Computed values

[PBE] zincite (zinc oxide), (10-10) slab, 8.5 Å film: surface energy = 0.83 J/m²
[LDA] RuIrSi4 (space group R-3m, no. 166), (11-20) slab, 3.8 Å film: density of states within about 0.2 eV of the Fermi level = 0.418 states/eV per atom
[PBEsol] zinc telluride (space group F-43m, no. 216), (110) slab, 10.9 Å film: electron affinity = 3.62 eV [lab value: ZnTe (F-43m): electron affinity 3.53 eV]
[r²SCAN+D3(BJ)] In3Ga3S2Se4 (space group Cm), sheet, 1 layer: ionization potential = 6.18 eV